First-principles data

DFT-PBEsol gives ordered FeSn0.5Si0.5 [P-6m2, #187] a density of 7.223 g/cm^3, an avg. NN distance r_NN of 2.444 angstrom, an a-axis lattice constant of 5.016 angstrom, a cell length c of 8.182 angstrom and a Si–neighbour distance averaged over the 6 closest atoms of 2.480 angstrom.
PBE+D3(BJ) gives Sn3SeS5 [R3, #146] a density of 4.764 g/cm^3, an avg. NN distance r_NN of 2.595 angstrom, an a-axis lattice constant of 6.401 angstrom, a cell length c of 17.55 angstrom, a S–neighbour distance averaged over the 3 closest atoms of 2.589 angstrom and a Se–neighbour distance averaged over the 3 closest atoms of 2.701 angstrom.
DFT-PBEsol predicts that Sc2NbVAl4Sb4 [C222, #21] has a density of 6.047 g/cm^3, an avg. NN distance r_NN of 2.777 angstrom, an a-axis lattice constant of 9.114 angstrom, a unit-cell parameter b of 9.384 angstrom, a cell length c of 5.322 angstrom and a V–neighbour distance averaged over the 14 closest atoms of 3.109 angstrom.
DFT-PBE gives Zr3RuW2Si3 [Amm2] a density of 9.209 g/cm^3, an avg. NN distance r_NN of 2.607 angstrom, an a-axis lattice constant of 3.495 angstrom, a unit-cell parameter b of 12.20 angstrom, a cell length c of 6.996 angstrom and a Ru–neighbour distance averaged over the 12 closest atoms of 2.877 angstrom.
DFT-PBE predicts that Ta3Co2WMo3 [R3] has a density of 13.34 g/cm^3, an avg. NN distance r_NN of 2.680 angstrom, an a-axis lattice constant of 7.721 angstrom, a cell length c of 8.194 angstrom, a W–neighbour distance averaged over the 8 closest atoms of 2.719 angstrom and a Co–neighbour distance averaged over the 8 closest atoms of 2.731 angstrom.
DFT-PBE gives KLaHfTiO6 [F-43m, #216] a density of 6.359 g/cm^3, an avg. NN distance r_NN of 2.151 angstrom, an a-axis lattice constant of 8.055 angstrom, a Ti–neighbour distance averaged over the 6 closest atoms of 1.965 angstrom and a Hf–neighbour distance averaged over the 6 closest atoms of 2.063 angstrom.
DFT-r2SCAN predicts that Cd4HgTeSe4 [Cm] has a density of 6.006 g/cm^3, an avg. NN distance r_NN of 2.674 angstrom, an a-axis lattice constant of 22.90 angstrom, a unit-cell parameter b of 4.415 angstrom, a cell length c of 6.216 angstrom and a conventional-cell β of 105.7 °.
DFT-r2SCAN predicts that ordered Zn0.5Cd0.5InAlO4 [Imm2, #44] has a density of 6.000 g/cm^3, an avg. NN distance r_NN of 1.982 angstrom, an a-axis lattice constant of 5.955 angstrom, a unit-cell parameter b of 6.273 angstrom, a cell length c of 8.734 angstrom and a Cd–neighbour distance averaged over the 4 closest atoms of 2.149 angstrom.
DFT-r2SCAN predicts that KNa2SbS4 [I-42m, #121] has a density of 2.771 g/cm^3, an avg. NN distance r_NN of 2.602 angstrom, an a-axis lattice constant of 7.172 angstrom, a cell length c of 7.808 angstrom, a Na–neighbour distance averaged over the 4 closest atoms of 2.906 angstrom and a K–neighbour distance averaged over the 4 closest atoms of 3.260 angstrom.
DFT-PBEsol gives InBAl2Sb3P [Amm2, #38] a density of 4.808 g/cm^3, an avg. NN distance r_NN of 2.348 angstrom, an a-axis lattice constant of 8.344 angstrom, a unit-cell parameter b of 8.161 angstrom, a cell length c of 11.68 angstrom and a ⟨d_NN⟩ for Sb of 2.393 angstrom.
DFT-PBE predicts that NaLiMgC2O6 [R3, #146] has a density of 2.468 g/cm^3, an avg. NN distance r_NN of 1.518 angstrom, an a-axis lattice constant of 4.888 angstrom, a cell length c of 17.00 angstrom, a Na–neighbour distance averaged over the 6 closest atoms of 2.456 angstrom and a Li–neighbour distance averaged over the 6 closest atoms of 2.387 angstrom.
DFT-PBE gives β-YPS [C2/m, #12] a density of 3.920 g/cm^3, an avg. NN distance r_NN of 1.756 angstrom, an a-axis lattice constant of 6.914 angstrom, a unit-cell parameter b of 9.063 angstrom, a cell length c of 4.782 angstrom and a conventional-cell β of 102.0 °. Measurements on Y2Si2O7 (C2/m) find a density of 4.02 g/cm³ (β, theoretical (X-ray) density) and a = 6.873, b = 8.97, c = 4.718 Å (298 K, on the paper's own axes).
DFT-r2SCAN predicts that seifertite (silicon(IV) oxide) has a density of 4.346 g/cm^3, an avg. NN distance r_NN of 1.763 angstrom, an a-axis lattice constant of 4.072 angstrom, a unit-cell parameter b of 5.030 angstrom, a cell length c of 4.483 angstrom and a Si–neighbour distance averaged over the 6 closest atoms of 1.782 angstrom. As measured, it has a density of 4.3 g/cm³ (seifertite) and a = 4.099, b = 5.018, c = 4.547 Å (powder, on the paper's own axes).
DFT-r2SCAN predicts that L10 PdAu [P4/mmm] has a density of 15.59 g/cm^3, an avg. NN distance r_NN of 2.831 angstrom, an Au–neighbour distance averaged over the 12 closest atoms of 2.838 angstrom and a Pd–neighbour distance averaged over the 12 closest atoms of 2.838 angstrom.
DFT-PBE gives IrPt3Ag4 [P-6m2, #187] a density of 15.38 g/cm^3, an avg. NN distance r_NN of 2.784 angstrom, an a-axis lattice constant of 5.589 angstrom, a cell length c of 4.826 angstrom, an Ir–neighbour distance averaged over the 12 closest atoms of 2.845 angstrom and a Pt–neighbour distance averaged over the 12 closest atoms of 2.849 angstrom.
DFT-PBE predicts that Fe6Co4NiPd [I4/mmm, #139] has a density of 8.560 g/cm^3, an avg. NN distance r_NN of 2.474 angstrom, an a-axis lattice constant of 3.857 angstrom, a cell length c of 19.19 angstrom, a Ni–neighbour distance averaged over the 14 closest atoms of 2.750 angstrom and a Pd–neighbour distance averaged over the 14 closest atoms of 2.751 angstrom.
DFT-r2SCAN predicts that MoW2Al [Imm2, #44] has a density of 13.12 g/cm^3, an avg. NN distance r_NN of 2.671 angstrom, an a-axis lattice constant of 3.189 angstrom, a unit-cell parameter b of 4.436 angstrom, a cell length c of 8.779 angstrom and a Mo–neighbour distance averaged over the 8 closest atoms of 2.722 angstrom.
DFT-PBEsol gives AlB3Sb3As [R3m, #160] a density of 5.348 g/cm^3, an avg. NN distance r_NN of 2.249 angstrom, an a-axis lattice constant of 7.569 angstrom, a cell length c of 9.379 angstrom, a Sb–neighbour distance averaged over the 4 closest atoms of 2.367 angstrom and an As–neighbour distance averaged over the 4 closest atoms of 2.228 angstrom.
DFT-PBE gives ordered Ba0.5Sr0.5TiO3 [Fm-3m, #225] a density of 5.449 g/cm^3, an avg. NN distance r_NN of 2.160 angstrom, an a-axis lattice constant of 7.979 angstrom, a Sr–neighbour distance averaged over the 12 closest atoms of 2.821 angstrom and a Ba–neighbour distance averaged over the 12 closest atoms of 2.821 angstrom.
DFT-PBEsol predicts that Sr3CaSe4 [Pm-3m] has a density of 4.457 g/cm^3, an avg. NN distance r_NN of 3.066 angstrom, an a-axis lattice constant of 6.132 angstrom, a Sr–neighbour distance averaged over the 6 closest atoms of 3.066 angstrom and a Ca–neighbour distance averaged over the 6 closest atoms of 3.066 angstrom.
DFT-PBE predicts that Zr2NbMn8Al [P3m1] has a density of 7.642 g/cm^3, an avg. NN distance r_NN of 2.499 angstrom, an a-axis lattice constant of 4.819 angstrom, a cell length c of 8.017 angstrom, a Zr–neighbour distance averaged over the 16 closest atoms of 2.903 angstrom and a Nb–neighbour distance averaged over the 16 closest atoms of 2.843 angstrom.
DFT-PBEsol predicts that Al6Co2Ni [P-31m, #162] has a density of 4.665 g/cm^3, an avg. NN distance r_NN of 2.438 angstrom, an a-axis lattice constant of 4.789 angstrom, a cell length c of 6.066 angstrom, a Ni–neighbour distance averaged over the 6 closest atoms of 2.447 angstrom and a Co–neighbour distance averaged over the 6 closest atoms of 2.437 angstrom.
DFT-PBEsol gives chalcopyrite CdSiAs2 [I-42d] a density of 5.095 g/cm^3, an avg. NN distance r_NN of 2.431 angstrom, an a-axis lattice constant of 5.876 angstrom, a cell length c of 10.96 angstrom and a Cd–neighbour distance averaged over the 4 closest atoms of 2.624 angstrom. Experiment gives it a density of 5.117 g/cm³ (chalcopyrite, X-ray) and a = 5.884, c = 10.882 Å (chalcopyrite, 298 K).
DFT-PBEsol predicts that Rh3Co2Ni [R32, #155] has a density of 10.95 g/cm^3, an avg. NN distance r_NN of 2.555 angstrom, an a-axis lattice constant of 4.538 angstrom, a cell length c of 12.38 angstrom, a Co–neighbour distance averaged over the 12 closest atoms of 2.589 angstrom and a Ni–neighbour distance averaged over the 12 closest atoms of 2.589 angstrom.
DFT-PBEsol predicts that ordered Na0.5Li0.5TaO3 [R3, #146] has a density of 7.149 g/cm^3, an avg. NN distance r_NN of 1.992 angstrom, an a-axis lattice constant of 5.345 angstrom and a Ta–neighbour distance averaged over the 6 closest atoms of 1.988 angstrom.
DFT-PBEsol predicts that ScGaO3 [R32, #155] has a density of 5.081 g/cm^3, an avg. NN distance r_NN of 1.992 angstrom, an a-axis lattice constant of 5.145 angstrom, a cell length c of 13.91 angstrom and a Ga–neighbour distance averaged over the 6 closest atoms of 2.024 angstrom.
PBE+D3(BJ) gives TaWMo2S5Se3 [Pm, #6] a density of 7.085 g/cm^3, an avg. NN distance r_NN of 2.443 angstrom, an a-axis lattice constant of 5.604 angstrom, a unit-cell parameter b of 3.239 angstrom, a cell length c of 12.32 angstrom and a conventional-cell β of 90.75 °.
DFT-PBEsol gives RuPt2RhNi2 [C2] a density of 15.06 g/cm^3, an avg. NN distance r_NN of 2.602 angstrom, an a-axis lattice constant of 4.613 angstrom, a unit-cell parameter b of 7.943 angstrom, a cell length c of 4.544 angstrom and a conventional-cell β of 109.6 °.
DFT-PBEsol gives LaGe2TaO8 [I-4m2] a density of 6.511 g/cm^3, an avg. NN distance r_NN of 1.843 angstrom, an a-axis lattice constant of 6.969 angstrom, a cell length c of 6.230 angstrom and a Ge–neighbour distance averaged over the 4 closest atoms of 1.767 angstrom.
DFT-PBE predicts that ordered ZrSn0.5Ge0.5O4 [I-42m, #121] has a density of 6.170 g/cm^3, an avg. NN distance r_NN of 1.964 angstrom, an a-axis lattice constant of 5.047 angstrom, a cell length c of 10.60 angstrom, a Zr–neighbour distance averaged over the 4 closest atoms of 2.057 angstrom and a Sn–neighbour distance averaged over the 4 closest atoms of 2.201 angstrom.
DFT-PBE gives Zr3WCoRuSi3 [Pm] a density of 8.131 g/cm^3, an avg. NN distance r_NN of 2.551 angstrom, an a-axis lattice constant of 6.669 angstrom, a unit-cell parameter b of 3.617 angstrom, a cell length c of 6.764 angstrom and a conventional-cell β of 118.5 °.
DFT-PBEsol gives ordered GaSb0.5P0.5 [P-4m2, #115] a density of 5.041 g/cm^3, an avg. NN distance r_NN of 2.459 angstrom, a Sb–neighbour distance averaged over the 4 closest atoms of 2.593 angstrom and a P–neighbour distance averaged over the 4 closest atoms of 2.414 angstrom.